## Ga₂Se₂S (R3m)
r²SCAN+rVV10 results
mean atomic volume: 22 Å³/atom

## Ti₄GaSn (P6̄m2)
r²SCAN results
mean atomic volume: 17 Å³/atom

## Ba2PtCuSb2 (P-6m2), -1.5% biaxial strain in the (0001) plane
PBEsol results
mean atomic volume: 28 Å³/atom

## Zr₂CoRh (Cmmm)
BEEF-vdW results
mean atomic volume: 17 Å³/atom

## Sr₂TeSe (P4/mmm)
PBEsol results
mean atomic volume: 30 Å³/atom

## Ti₅Ir₃ (Im3̄m)
PBEsol results
mean atomic volume: 15 Å³/atom

## Cd₆S₅Te (R3)
WC results
mean atomic volume: 26 Å³/atom

## Ce2O2Cl5 (Cmmm), -2.25% biaxial strain in the (010) plane
r²SCAN+D3(BJ)-ATM results
mean atomic volume: 26 Å³/atom

## RbNaGeF₆ (P312)
r²SCAN results
mean atomic volume: 17 Å³/atom

## Y₃AgO (P4/mbm)
r²SCAN results
mean atomic volume: 21 Å³/atom

## SnPb₄S₂Te₃ (I4mm), -1.6% biaxial strain parallel to (001)
PBEsol results
mean atomic volume: 29 Å³/atom

## LaScSb (I4/mmm)
PET-OMat-S (machine-learned potential) results
mean atomic volume: 29 Å³/atom

## Mn₁₄FeSn (Amm2)
SevenNet-0 (machine-learned potential) results
mean atomic volume: 11 Å³/atom

## BaZnSb₂ (P4/nmm), +0.8% biaxial strain parallel to (001)
HSE06 results
mean atomic volume: 31 Å³/atom

## K₂I₃BrF₂ (I4mm)
PET-MAD-S 1.6 (machine-learned potential) results
mean atomic volume: 32 Å³/atom

## LiZn2AlSe4 (I-4)
r²SCAN+D3(BJ) results
mean atomic volume: 22 Å³/atom

## W₂Co₃Ni₃ (R32), +2.25% biaxial strain parallel to (0001)
r²SCAN results
mean atomic volume: 12 Å³/atom

## CSi₅ (R32), +1% biaxial strain parallel to (0001)
SevenNet-0 (machine-learned potential) results
mean atomic volume: 17 Å³/atom

## AgCu₂Bi₄ (R3̄m)
PET-OMat-S (machine-learned potential) results
mean atomic volume: 25 Å³/atom

## orthorhombic In₂W₃O₁₂
PBEsol results
mean atomic volume: 19 Å³/atom
measured: volume = 18.38 Å³/atom (diffraction)

## HfCo₂Al (P4/mmm)
MACE-MPA-0 (machine-learned potential) results
mean atomic volume: 14 Å³/atom

## TlGeTe₃ (P2₁/m), 1.5 GPa
PET-OMat-S (machine-learned potential) results
remark: doubtful: the cells may differ in a second way, such as a distortion that only some of them made, so their differences needn't come from the stated change
mean atomic volume: 30 Å³/atom

## USb (Pm3̄m)
r²SCAN results
mean atomic volume: 27 Å³/atom
measured: USb (Fm-3m): volume = 29.85 Å³/atom (diffraction)

## Sc₂RuNi (P4/mmm)
LDA results
mean atomic volume: 15 Å³/atom

## Sc₄SiSe₃ (Cmmm)
HSE06 results
mean atomic volume: 20 Å³/atom

## HfNbS₄ (P3̄m1), +0.8% [11̄00] uniaxial strain
r²SCAN+rVV10 results
mean atomic volume: 21 Å³/atom

## Ta₃Pd (Cmmm), 8 GPa
LDA results
mean atomic volume: 16 Å³/atom

## CuHg₂GaSe₄ (Aem2)
PBEsol results
mean atomic volume: 25 Å³/atom

## Mg₂Mn₂S₃Se (Cm), +1% [001] uniaxial strain
PBEsol results
mean atomic volume: 22 Å³/atom

## Pb3P2Se6 (P-3), -1% uniaxial strain along [1-100]
HSE06 results
mean atomic volume: 29 Å³/atom

## Au₈Zn₂Al (C2/m), -3% biaxial strain parallel to (100)
PBEsol results
mean atomic volume: 16 Å³/atom

## TiPt2S6 (R-3), at 6 GPa
HSE06+D3 results
mean atomic volume: 17 Å³/atom